crystal & space group & case & method & remark & result & measured \\
\hline
lanthanum ditelluride & Pma2 & - & r2SCAN+rVV10 & - & shortest Te–Te bond length 3.05 Å; La–Te nearest-neighbor distance 3.27 Å & - \\
ThTi2O6 & C2/c & electrons & r2SCAN + SOC & The electrons are so heavy that they may hop rather than move in bands, which the calculation assumes & 300 K Seebeck coefficient when doped to 1e+18 carriers per cubic centimeter -744 μV/K; 300 K Seebeck coefficient when doped to 1e+19 carriers per cubic centimeter -546 μV/K; 300 K Seebeck coefficient when doped to 1e+20 carriers per cubic centimeter -349 μV/K; 300 K Seebeck coefficient when doped to 1e+21 carriers per cubic centimeter -163 μV/K & - \\
Sr3O2(AsO4) & Cmc21 & - & r2SCAN and HSE06 & - & stiffness coefficient c$_{11}$ 107 GPa; stiffness coefficient c$_{12}$ 33.5 GPa; stiffness coefficient c$_{13}$ 51.5 GPa; stiffness coefficient c$_{22}$ 82.9 GPa; stiffness coefficient c$_{23}$ 50.4 GPa; stiffness coefficient c$_{33}$ 107 GPa & - \\
zirconium disulfide & R$\bar{3}$m & 300 K & r2SCAN+rVV10 & - & phononic part of the thermal conductivity for heat flow along the crystallographic a axis 16 W m⁻¹ K⁻¹; lattice thermal conductivity along the b axis 16 W m⁻¹ K⁻¹; lattice thermal conductivity along the c axis 2.4 W m⁻¹ K⁻¹ & ZrS2 (P-3m1): thermal conductivity 2.22 W/(m K) \\
Zn$_4$Se$_3$S & P$\bar{4}$3m & - & DFT (r2SCAN) & - & high-frequency dielectric constant 6.15; ionic dielectric constant ε$_{ion}$ 3.11; refraction index 2.48; linear birefringence 0.000; electronic zero-frequency reflectivity R(0) 0.181; optical polarizability 26.5 Å³ per formula unit & - \\
WO3N2H4 & P3221 & - & r2SCAN+U+rVV10 & - & V/N 8.8 Å³/atom & volume 8.96 Å³/atom (100 K, diffraction) \\
rock-salt scandium phosphide & - & electrons as charge carriers & HSE06 + SOC & - & 300 K Seebeck coefficient when doped to 1e+18 carriers per cubic centimeter -5 μV/K; 300 K Seebeck coefficient when doped to 1e+19 carriers per cubic centimeter -5 μV/K; 300 K Seebeck coefficient when doped to 1e+20 carriers per cubic centimeter -5 μV/K; 300 K Seebeck coefficient when doped to 1e+21 carriers per cubic centimeter -8 μV/K & - \\
YBO$_2$Se & Cmc2$_1$ & electrons as charge carriers & r2SCAN + SOC & - & 600 K Seebeck coefficient when doped to 1e+18 carriers per cubic centimeter -687 μV/K; 600 K Seebeck coefficient when doped to 1e+19 carriers per cubic centimeter -489 μV/K; 600 K Seebeck coefficient when doped to 1e+20 carriers per cubic centimeter -294 μV/K; 600 K Seebeck coefficient when doped to 1e+21 carriers per cubic centimeter -119 μV/K & - \\